Calculations on Ba2BiInSe5 (Cmc2_1) with r²SCAN+rVV10 (remark: without LO-TO splitting) yield a highest optical phonon frequency at Γ of 237 cm⁻¹.
With r²SCANh, we obtain for SnGe3O8 (Immm) (remark: without LO-TO splitting) a highest optical phonon frequency at Γ of 875 cm⁻¹.
With r²SCANh, we obtain for Mg3ZnSe4 (Pmn2_1) (remark: without LO-TO splitting) a highest optical phonon frequency at Γ of 308 cm⁻¹.
Calculations on tritin tetroxide (Sn3O4) (P4_2/mbc) with r²SCAN (remark: without LO-TO splitting) yield a highest optical phonon frequency at Γ of 622 cm⁻¹. In the lab, Sn3O4 (monoclinic, P21/c) shows a highest zone-centre phonon of 700 cm⁻¹ (film, 295 K, Raman).
With PBEsol+U, we obtain for TiNb2O6 (P321) (remark: without LO-TO splitting) a highest optical phonon frequency at Γ of 792 cm⁻¹.
Calculations on Cs2Th2S5 (Cmce) with r²SCAN+rVV10 (remark: without LO-TO splitting) yield a highest optical phonon frequency at Γ of 328 cm⁻¹.
Calculations on ternary skutterudite Ge3Ir2Se3 (R-3) with r²SCAN+rVV10 (remark: without LO-TO splitting) yield a highest optical phonon frequency at Γ of 315 cm⁻¹.
With r²SCANh, we obtain for Ruddlesden-Popper Ba2ZrO4 (I4/mmm) (remark: without LO-TO splitting) a highest optical phonon frequency at Γ of 541 cm⁻¹.